Computed values

tetragonal CoFe2Mn [I4/mmm, tetragonal] / MACE-MPA-0 (machine-learned potential) / cell volume per atom 11.1 Å^3/atom
orthorhombic ZnNiY2 [Amm2, orthorhombic] / SevenNet-l3i5 (machine-learned potential) / cell volume per atom 22.3 Å^3/atom
cinnabar (mercury sulfide) [P3_221, trigonal], -3% isotropic strain within the (10-10) plane / MACE-MPA-0+D3(BJ) (machine-learned potential) / cell volume per atom 23.1 Å^3/atom; vs experiment: unstrained HgS (P3221): volume = 23.55 Å³/atom (diffraction)
SrAg2Zn [R3m] / AM05 / cell volume per atom 23.8 Å^3/atom
tetragonal CuNi5 [P4/mmm, tetragonal] / EAM (force field) / cell volume per atom 11.0 Å^3/atom
cubic TlRhTiMg [F-43m, cubic] / r²SCAN / cell volume per atom 17.0 Å^3/atom
wurtzite magnesium telluride [P6_3mc, hexagonal], -1.5% isotropic strain within the (0001) plane / B1WC / cell volume per atom 32.5 Å^3/atom; vs experiment: unstrained MgTe (P63mc): volume = 32.42 Å³/atom (diffraction)
tetragonal SnAu2Pd2 [I4/mmm, tetragonal] / optB88-vdW / cell volume per atom 17.6 Å^3/atom
rhombohedral Sn2Pb2MgSe5 [R3m, rhombohedral] / GGA-PBEsol / cell volume per atom 26.0 Å^3/atom
beta-cristobalite-type germanium dioxide [I-42d, tetragonal], +2% isotropic strain within the (001) plane / GGA-PBEsol / cell volume per atom 16.4 Å^3/atom; vs experiment: unstrained GeO2 (P42/mnm): volume = 9.23 Å³/atom (diffraction)
cubic NdCdMg2 [Fm-3m, cubic] / GGA-PBEsol / cell volume per atom 23.5 Å^3/atom
Hg5SeTe4 [Imm2] / SCAN+rVV10 / cell volume per atom 32.7 Å^3/atom
tetragonal CuNiIr [I4mm, tetragonal] / LDA / cell volume per atom 11.8 Å^3/atom
orthorhombic MoV3Si2 [Fmm2, orthorhombic] / MACE-MPA-0 (machine-learned potential) / cell volume per atom 13.3 Å^3/atom
trigonal Rh9NbTa2 [P-3m1, trigonal] / r²SCAN / cell volume per atom 14.4 Å^3/atom
cubic AgCdScY [F-43m, cubic] / vdW-DF3-opt1 / cell volume per atom 22.2 Å^3/atom